Calculated properties

Within hybrid DFT (HSE06), hexagonal diamond silicon (+3% shear deformation between [1$\bar{1}$00] and [0001]) is found to have a theoretical band gap of 0.91 eV. Measurements on unstrained Si (4-layer polytype, P63/mmc) find a band gap of 1.2 eV (optical transmission).

Within hybrid DFT (HSE06), corundum-type In2O3 (R-3c) is found to have a theoretical band gap of 2.78 eV. Experiment gives it a band gap of 3.0 eV (corundum type, approximate).

Within OFR2, In$_{4}$Pt$_{3}$ (R$\bar{3}$m) (lattice parameters set to Rh$_{3}$In$_{4}$ values) is found to have a theoretical band gap of 0.00 eV.

SnInNb$_{4}$Hf$_{4}$ (Cmmm) was studied in r2SCAN+rVV10, where its theoretical band gap equals 0.00 eV.

AlNb (Fd$\bar{3}$m) (lattice parameters set to WAl values) was studied in HSE12, where its theoretical band gap equals 0.00 eV.

Al2NP (Pmn21) was studied in r2SCANh, where its theoretical band gap equals 1.21 eV.

Be3ZnS2Se2 (R3m) was studied in hybrid DFT (HSE06), where its theoretical band gap equals 2.76 eV.

Within SG4, Mo$_{3}$Nb$_{2}$Al (P2/m) is found to have a theoretical band gap of 0.00 eV.